DFT results

In the lab, PrH2 (Fm-3m) shows a formation enthalpy of -200 kJ/mol (single crystal, 298 K). When praseodymium dihydride (PrH2) [Fm-3m, cubic] is calculated with BLYP, the ΔHf is -0.60 eV atom⁻¹.
As measured, CdSb (Pbca) has a = 6.47 Å (300 K, on the paper's own axes). When cadmium antimonide (CdSb) [Pbca, orthorhombic] is calculated with B3LYP, the cell parameter a is 6.759 Å, the lattice constant b is 8.433 Å and the c-axis lattice parameter is 8.821 Å.
In experiments on Nd2CuO4 (I4/mmm), the volume is 13.45 Å³/atom (20 K, diffraction). When T′-neodymium cuprate [I4/mmm, tetragonal] is calculated with revTPSS, the atomic volume is 13.6 Å^3/atom.
As measured, Sr2TiO4 (I4/mmm) has a = 3.88, c = 12.6 Å (K2NiF4 type, X-ray diffraction). When Ruddlesden-Popper strontium orthotitanate [I4/mmm, tetragonal] is calculated with r2SCAN, the cell parameter a is 3.888 Å and the c-axis lattice parameter is 12.583 Å.
When strontium niobium oxide (Sr5Nb4O15) [P-3c1, trigonal] is calculated with LDA, the ε∞ is 4.98.
When SnS2 (P-3m1) is measured, the smallest direct gap is 2.88 eV (CdI2 type (C6), direct transition, optical absorption). We ran B3LYP on berndtite (tin disulfide) [P-3m1, trigonal] (remark: it relaxed far from the starting structure) and found that its calculated Eg (direct) is 2.99 eV.
When copper nitride (Cu3N) [Pm-3m, cubic] is calculated with r2SCANh (remark: the highest polar mode's), the frequency of the q = 0 transverse optical mode is 675 cm⁻¹.
We ran PBE0 on L21 Ni2ZrAl and found that its ΔHf is -0.63 eV atom⁻¹.